Computed values

## Hf6FePb2 (No. 189), (0001) surface
r2SCAN results
remark: on (0001), with the saddle 1.04 eV below the gas
dissociative adsorption barrier of gas-phase H2O (r2SCAN): 0.00 eV

## wakefieldite (yttrium orthovanadate)
HSE06 with spin-orbit coupling where it matters, at 300 K results
electron density-of-states effective mass (HSE06): 1.11 m₀

## Ag2GeTe2S (Cmc21)
r2SCAN results
atomic volume: 28 Å³ per atom

## Pb16PdZr12Ti3O48 (No. 1), (101) surface
r2SCAN results
surface energy σ: 0.8 J m⁻²

## B1 calcium selenide
HSE06 results
calculated minimum direct band gap: 4.03 eV
measured: smallest direct gap 4.9 eV (at an unstated temperature)

## Th3Ni3As4 (I-43d), (100) surface, no spin
r2SCAN results
remark: may be polar
surface energy σ: 1.5 J m⁻²

## KAg2AsSe4 (No. 121)
QSGW with the vertex results
vertex-corrected QSGW band gap: 1.13 eV
Eg^dir (QSGW + vertex): 1.48 eV

## Al(SO4)(OH) (No. 15)
DD-r²SCANH results
excess of the smallest direct bandgap over the fundamental bandgap at the DD-r2SCANH level: 0.12 eV

## TbMn6Ge6 (No. 191)
r2SCAN results
density: 8.09 g/cm³
formation energy ΔEcp relative to the most competing phases: 38 meV per atom
electronic density of states at the Fermi level N(EF): 0.26 per eV per atom

## TmVO3 (Pnma), (201) surface
r2SCAN results
remark: may be polar
surface energy σ: 1.7 J m⁻²

## CeCoAl4 (No. 51)
r2SCAN results
spin polarization of the current (negative for minority spin): 7 %
lowest intraband plasma frequency over all polarization directions: 1.69 eV
highest Drude plasma frequency along any direction: 1.74 eV
resistivity–MFP product: 48.8 10⁻¹⁶ Ω m²
resistivity × electron MFP, best axis: 42.3 10⁻¹⁶ Ω m²
resistivity–mean free path product along the least favorable axis: 56.3 10⁻¹⁶ Ω m²

## Ba2Zr3Nb4O18 (No. 14)
G0W0@r²SCAN results
lowest direct r2SCAN+G0W0 bandgap: 5.31 eV
difference between the direct and fundamental band gaps (G0W0 from r2SCAN): 0.06 eV